Simulation summary

Experiment gives unstrained HfO2 (phase not stated) a smallest direct gap of 5.9 eV. According to DFT-r2SCAN, HfO2 (hafnium oxide) in P42/nmc, no. 137 (uniaxial strain ε = -1% along [110]) has a calculated minimum direct band gap of 5.292 eV.
Measurements on PbHfO3 (perovskite, Pbam) find a band gap of 3.4 eV (optical measurement). At the DFT-HSE06 level, PbHfO3 (lead hafnate) in R3m, no. 160 shows a calculated minimum direct band gap of 4.158 eV.
According to r²SCAN+D3(BJ), Sc2Zn2MgO6 in R3m, no. 160 (fixed MgZn2In2O6 cell) has a calculated minimum direct band gap of 2.893 eV.
At the DFT-HSE06 level, ScInGaN3 in P3m1 (+0.75% uniaxial strain along [0001]) shows a calculated minimum direct band gap of 2.815 eV.
According to M11, GeSi5 in P3m1, no. 156 (pressurized to 0.5 GPa) has a calculated minimum direct band gap of 6.229 eV.
Experiment gives BeO (wurtzite, P63mc) at ambient pressure a band gap of 10.6 eV. At the vdW-DF3-opt1 level, BeO in F-43m (at 2 GPa) shows a calculated minimum direct band gap of 7.770 eV.
Experimentally, unstrained Al4SiC4 (hexagonal wurtzite-type Al4SiC4, P63mc) has a smallest direct gap of 3.2 eV (phase modulated spectroscopic ellipsometry). According to DFT-HSE06, alpha-Al4SiC4 ((0001)-plane biaxial strain: +1.5%) has a calculated minimum direct band gap of 2.635 eV, a ΔE vs. the undeformed cell of 7.442 meV atom⁻¹ and a direction-averaged in-plane stress σip (positive for tension) of 6.916 GPa.
At the r²SCAN0 level, CdHe2TiF6 in Fm-3m, no. 225 shows a calculated minimum direct band gap of 8.128 eV.
At the r²SCAN+D3(BJ) level, SiF4 (silicon tetrafluoride) in I-43m, no. 217 shows a calculated minimum direct band gap of 9.621 eV.
At the LAK level, AlIrMnTa in F-43m, no. 216 (uniaxial strain ε = +1.5% along [111]) shows a calculated minimum direct band gap of 0.988 eV.
At the WC level, GePtO4 in I41md, no. 109 shows a calculated minimum direct band gap of 0.926 eV.
At the DFT (LDA) level, Ca2SCl2 in P-3m1, no. 164 shows a calculated minimum direct band gap of 3.926 eV.
According to DD-r²SCANH, HfSn2S6 in R-3 (at 0.5 GPa) has a calculated minimum direct band gap of 2.158 eV.
At the DFT-HSE06 level, ordered Hg0.5Zn0.5Se0.75Te0.25 in Cm, no. 8 ((001)-plane biaxial strain: +2.4%) shows a calculated minimum direct band gap of 0.620 eV.
At the GLLB-SC level, pyrochlore Sc2Si2O7 in Fd-3m (at 8 GPa) shows a calculated minimum direct band gap of 7.072 eV.
According to DD-r²SCANH, HfTeCl2 in R3m, no. 160 has a calculated minimum direct band gap of 2.546 eV.